Within vdW-DF-cx, ZrTiNi2Pd2 intermetallic (Cmmm) (superlattice, 1/1 stacking) is found to have a density of electronic states g(E) within roughly 0.4 eV on either side of the Fermi level of 0.779 states/eV per atom.
Within DFT (PBEsol), ZrTaC2 (zirconium tantalum carbide) (P-3m1) (superlattice, 3/3 stacking) is found to have a density of electronic states g(E) within roughly 0.4 eV on either side of the Fermi level of 0.256 states/eV per atom, a shear modulus (VRH average) of 206.5 GPa, a Hill-averaged Young's modulus of 499.6 GPa, a VRH Poisson's ratio of 0.210, a longitudinal wave velocity of the polycrystalline aggregate of 7.336 km s⁻¹ and a polycrystalline transverse sound velocity of 4.447 km s⁻¹.
Within DFT (r2SCAN), AgLaPdPtAl2 (P2/m) (superlattice, 1/1 stacking) is found to have a density of 8.578 g/cc, a mean nearest-neighbour (NN) spacing of 2.688 Å, a lattice constant a of 7.057 Å, a b-axis length of 4.377 Å, a unit-cell edge length c of 7.549 Å and a conventional unit cell angle β of 90.16 deg.
TiAlB4 (titanium aluminum boride) (P6/mmm) (superlattice, 1/1 stacking) was studied in hybrid DFT (HSE06), where its calculated energy gap equals 0.00 eV.
Within DFT (PBEsol), SnGeSe4 (P2221) (superlattice, 2/2 stacking) is found to have a calculated energy gap of 1.25 eV.
Ti2Co3Ir3 (R-3m) (2 + 2 superlattice) was studied in DFT (r2SCAN), where its density equals 13.18 g/cc, its mean nearest-neighbour (NN) spacing equals 2.570 Å, its lattice constant a equals 5.375 Å, its unit-cell edge length c equals 25.66 Å, its average distance between Co and its 12 nearest neighbours equals 2.644 Å and its average distance between Ir and its 12 nearest neighbours equals 2.687 Å.
MnCdSe2 (P-6m2) (4 + 4 superlattice) was studied in PBEsol+DMFT (remark: not the ground state), where its calculated energy gap equals 0.00 eV.
In2As2TeSSe4 (P3m1) (superlattice, 2/2 stacking) was studied in rev-vdW-DF2, where its cell volume per atom equals 25.1 Å³ per atom.
Within TASK, Ca3MgC (Pm-3m) is found to have a calculated energy gap of 0.00 eV.
FeMoCoPt intermetallic (P4/mmm) (superlattice, 2/2 stacking) was studied in PET-OMat-S (machine-learned potential), where its B_0 equals 196 GPa.
Within HSE03, MgNbCo2 (Fm-3m) (remark: doubtful) is found to have a cell volume per atom of 14.9 Å³ per atom.
Zr3GaN (zirconium gallium nitride) (Cmcm) was studied in DFT-LDA, where its density of electronic states g(E) within roughly 0.4 eV on either side of the Fermi level equals 0.624 states/eV per atom.
LaYIr2As2 (lanthanum yttrium iridium arsenide) (Imm2) (superlattice, 1/1 stacking) was studied in DFT (r2SCAN), where its average distance between Y and its 12 nearest neighbours equals 3.177 Å.
Within DFT-LDA, a 2D sheet of MgSnSi2O6 (remark: doubtful: it includes the strain energy of another functional's geometry) is found to have a ΔH_f of -2.62 eV atom⁻¹.
Ru3Ir (P63/mmc) was studied in rev-vdW-DF2, where its density of electronic states g(E) within roughly 0.4 eV on either side of the Fermi level equals 0.864 states/eV per atom.
Within DFT (PBEsol), Ti2MgZnGa2 intermetallic (P-6m2) (superlattice, 1/1 stacking) is found to have a cell volume per atom of 15.7 Å³ per atom.
Within WC, HP3-SiS2 is found to have a ΔH_f of -0.65 eV atom⁻¹. As measured, SiS2 (Ibam) has a formation enthalpy of -250.6 kJ/mol, or -0.8658 eV/atom (298 K).
Within hybrid DFT (HSE06), CrTi2HfN4 (chromium titanium hafnium nitride) (Cm) (remark: doubtful) is found to have a calculated energy gap of 0.00 eV.
Within optPBE-vdW, MoSi2-type Au2Al (I4/mmm) is found to have a C33 of 169.0 GPa, a C44 of 29.18 GPa, a VRH Poisson's ratio of 0.417, a longitudinal wave velocity of the polycrystalline aggregate of 3.320 km s⁻¹, a polycrystalline transverse sound velocity of 1.250 km s⁻¹ and a θ_D from elastic constants of 164.0 K.
Within DFT (PBEsol), Cr4AlGa intermetallic (P4/nmm) (superlattice, 2/2 stacking) is found to have a cell volume per atom of 12.1 Å³ per atom.
ZnCdSb2P2 (Pm) (superlattice, 1/1 stacking) was studied in DFT (PBEsol), where its cell volume per atom equals 21.2 Å³ per atom.
A sheet of GaSe (two layers, parallel, Se over Se) was studied in HSE06+D3, where its valence band maximum below the vacuum level equals 6.07 eV.
Within PET-OMAD-S (machine-learned potential), Ba3STe2 (P-3m1) is found to have a ΔH_f of -1.85 eV atom⁻¹.
Within DFT (PBEsol), CsMnBr3 (P63/mmc) (remark: not the ground state) is found to have a ΔH_f of -1.34 eV atom⁻¹.
AgAu2InBi2 intermetallic (P-4m2) was studied in DFT (r2SCAN), where its calculated energy gap equals 0.00 eV.
SnS2 (I-42d) was studied in DFT (r2SCAN), where its lattice constant a equals 5.897 Å, its unit-cell edge length c equals 9.933 Å, its density equals 3.516 g/cc, its mean nearest-neighbour (NN) spacing equals 2.409 Å and its average distance between Sn and its 4 nearest neighbours equals 2.409 Å. In experiments on SnS2 (berndtite, P-3m1), the density is 4.5 g/cm³ (synthetic).
Within BEEF-vdW, cubic perovskite SrSiO3 is found to have an onset energy of strong light absorption (abs. coeff. 10/μm) of 6.580 eV, a spectral reflectance at 589 nm of 11.33 %, a 589 nm refractive index of 2.015, a k at 589 nm of 0.000, a 193 nm refractive index of 2.306 and a k at 193 nm of 0.143. As measured, SrSiO3 (monoclinic) has a refractive index of 1.599 (at 589 nm, smaller of two listed indices).
CuInSeS (Pmm2) (superlattice, 1/1 stacking) was studied in hybrid DFT (HSE06), where its calculated energy gap equals 0.92 eV. In experiments on CuInSeS (I-42d), the band gap is 1.25 eV (powder, diffuse reflectance).
Within optB86b-vdW, Li2GeTe3 (Imm2) is found to have a calculated energy gap of 0.00 eV.
Within rev-vdW-DF2, HfZrSn2S8 (P21/m) (2 + 2 superlattice) is found to have a ΔH_f of -1.05 eV atom⁻¹.
ZrTiNi4 (Cmmm) was studied in rSCAN, where its density of electronic states g(E) within roughly 0.4 eV on either side of the Fermi level equals 0.855 states/eV per atom.
MoCrNi intermetallic (Imma) was studied in PET-OMat-S (machine-learned potential), where its ΔH_f equals 0.05 eV atom⁻¹.